Computed values

crystal & symmetry & system & method & remark & result & experiment \\
\hline
In1 Pd1 Sn1 & #186 & - & DFT-PBEsol & - & ΔH$_{f}$ -0.3 eV atom⁻¹ & - \\
FeRh2In & R-3m & +2% biaxial strain in the (0001) plane & DFT (r2SCAN) & not the ground state & unit cell dimension a 4.472 Å; unit cell dimension c 10.61 Å; density ρ 10.21 g/cm3; nearest-neighbor distance averaged over all atoms 2.646 Å; minimum first-shell distance around In 2.665 Å; maximum first-shell bond length around indium 2.725 Å & - \\
B3 In1 Sb4 & #115 & - & DFT-PBEsol & - & ΔH$_{f}$ 0.4 eV atom⁻¹ & - \\
Ge3 O2 Se4 & #1 & +2.4% biaxial strain in the (010) plane & mBJ & - & calculated electronic band gap 2.0 eV & - \\
Ge1 Sn1 & #53 & +2% uniaxial strain along [010] & DFT-PBEsol & - & near-Fermi-level density of states (DOS, window half-width ≈ 0.2 eV) 0.116 states/eV per atom; energy difference ΔE with respect to the unstrained lattice 2.622 meV atom⁻¹; stress along the uniaxial loading direction (positive for tension) 1.503 GPa & - \\
TiAg2Al & Fm-3m & - & DFT (r2SCAN) & without LO-TO splitting & maximum zone-center phonon frequency (no LO-TO splitting) 232 cm-1 & - \\
rutile GeO$_{2}$ & #136 & +2% biaxial strain in the (110) plane, other dimensions held & hybrid DFT (HSE06) & - & calculated direct band gap 3.069 eV & unstrained GeO2 (rutile, P42/mnm): band gap = 4.68 eV (10 K, optical absorption) \\
B1 Cs3 O3 & #176 & - & MACE-MPA-0+D3(BJ) (machine-learned potential) & - & bulk elastic modulus 13 GPa & - \\
NaCa2SbO & P4/mmm & - & DFT (LDA) & - & volume 20 A^3/atom & - \\
Ag1 La1 Y4 & #123 & - & DFT (LDA) & - & near-Fermi-level density of states (DOS, window half-width ≈ 0.2 eV) 1.565 states/eV per atom & - \\
MnCuAl2 & P4/mmm & - & PET-OMat-S (machine-learned potential) & doubtful: it relaxed to a cell whose proportions differ from the given one's by over 8% & ΔH$_{f}$ -0.3 eV atom⁻¹ & - \\
In2Al3As3Sb2 & R3m & - & DFT (r2SCAN) & doubtful: the gap is so narrow that the bands may be crossed or inverted & calculated direct band gap 0.071 eV & - \\
Al2 P1 Sb1 & #26 & - & hybrid DFT (HSE06) & - & calculated electronic band gap 1.5 eV & - \\
La1 O12 Si2 Y4 & #12 & - & SevenNet-0 (machine-learned potential) & - & ΔH$_{f}$ -3.2 eV atom⁻¹ & - \\
NbRh5 & Cmmm & +2.4% biaxial strain in the (001) plane, other dimensions held & r2SCAN+SOC & - & calculated electronic band gap 0.0 eV & - \\
Zr3Co4Zn & R-3m & - & r2SCAN+rVV10 & - & volume 15 A^3/atom & - \\
CaSc2O4 & Cmcm & - & DFT-PBEsol & - & ΔH$_{f}$ -3.5 eV atom⁻¹ & - \\
Ag2 Sn1 & #2 & - & SOGGA11 & - & near-Fermi-level density of states (DOS, window half-width ≈ 0.4 eV) 0.321 states/eV per atom & - \\
Ge1 Mn4 Sn3 Sr4 & #107 & - & DFT-PBEsol & not the ground state & bulk elastic modulus 41 GPa & - \\
In1 Pd1 Ti1 & #63 & - & r2SCAN+D3(BJ)-ATM & - & near-Fermi-level density of states (DOS, window half-width ≈ 0.2 eV) 0.494 states/eV per atom; degree of spin polarisation around E$_{F}$ -16.15 %; maximum local spin moment 0.585 μB & - \\
CdHg3Se2Te2 & Cmm2 & - & DFT (r2SCAN) & - & calculated electronic band gap 0.0 eV & - \\
O6 Sr1 Ta2 & #12 & - & HSE06+BSE & - & lowest direct exciton binding energy 1.064 eV; energy of the first bright exciton 4.900 eV; BSE refractive index at 589 nm 2.015 & - \\
Bi1 In1 Te2 & #166 & - & rev-vdW-DF2 & - & lowest zone-center optical phonon frequency (negative if imaginary) 52.57 cm-1 & - \\
Ag1 Au1 Ba2 O4 & #12 & - & hybrid DFT (HSE06) & - & lowest zone-center optical phonon frequency (negative if imaginary) 44.32 cm-1 & - \\